Simulation summary

r2SCAN meta-GGA gives the lithium cadmium aluminum phosphide LiCdAl3P4 (P-43m, #215) a bulk elastic modulus of 78 GPa.
r2SCAN+rVV10 gives B1 barium oxide a magnetization M of 0.0 Bohr magnetons per atom.
r2SCAN meta-GGA gives H_i in W2Os5SiB2 (P4/mbm, #127) a binding energy of a single interstitial H atom of -0.77 eV, an excess volume of the cell with one added H atom over the pristine cell of 3.1 Å3 and a change in total magnetic moment of the cell on adding one H atom of 0.00 Bohr magnetons.
r2SCAN+rVV10 gives the (111) surface of Pt2NiAl (P4/mmm) a WF of 5.0 eV.
r2SCAN meta-GGA predicts that the (113) face of Pd-Ag-Hg compound Pd4AgHg3 (P4/mmm, #123) has a WF of 4.5 eV.
r2SCAN+rVV10 gives AgHg2AlO4 (P-421c) a calculated density of 8.77 g cm⁻³, a decomposition energy ΔEd (compound minus competing phases) of 121 meV/atom and a cohesion energy of 3.69 eV atom⁻¹.
r2SCAN meta-GGA predicts that the (101) face of thulium bismuth oxide Tm3Bi13O24 (P1, #1) has a surface energy σ of 0.5 J/m^2.
r2SCAN meta-GGA predicts that the (001) face of Ti-Re-Al compound Ti2ReAl (Pmma, #51) has a surface energy σ of 1.9 J/m^2.
r2SCAN+rVV10 gives the mercury tin arsenide HgSn6As18 (R-3m, #166) a magnetization M of 0.0 Bohr magnetons per atom.
HSE06 hybrid DFT predicts that LaNiO3 (R-3) has a calculated Eg of 2.3 eV. As measured, LaNiO3 (R-3c) has a band gap of 0 eV (a metal, no gap).
DFT (PBEsol) predicts that Li2In (P6/mmm) (compare: structure) has a V_PBEsol of 17.93 Å³ per atom and an energy of formation ΔEf (GGA-PBEsol) of -0.297 eV atom⁻¹.
HSE06 hybrid DFT predicts that Ge3Te2O12 (P21/c, #14) has a calculated min. direct gap of 4.09 eV, a calculated SOC-corrected band gap of 4.06 eV, a calculated density of 4.78 g cm⁻³ and a decomposition energy ΔEd (compound minus competing phases) of 23 meV/atom.
r2SCAN meta-GGA gives the Fe-Ru-Ga compound Fe6Ru7Ga (R-3, #148) a calculated density of 10.08 g cm⁻³, a decomposition energy ΔEd (compound minus competing phases) of 34 meV/atom, a cohesion energy of 5.38 eV atom⁻¹ and a DOS at the Fermi level of 0.68 per eV per atom.
HSE06 hybrid DFT gives Tl2Ge3S4 (P-3m1) a calculated Eg of 0.0 eV.
r2SCAN meta-GGA predicts that the sodium neptunium oxide NaNpO3 (Pnma, #62) (face: (1 0 1)) has a degree of flatness of the equilibrium particle shape of 1.02 and an equilibrium crystal shape (ECS) elongation of 1.
r2SCAN meta-GGA predicts that the titanium copper gold silicide Ti2CuAuSi2 (Pmn21, #31) has an enthalpy of formation of -0.5 eV atom⁻¹.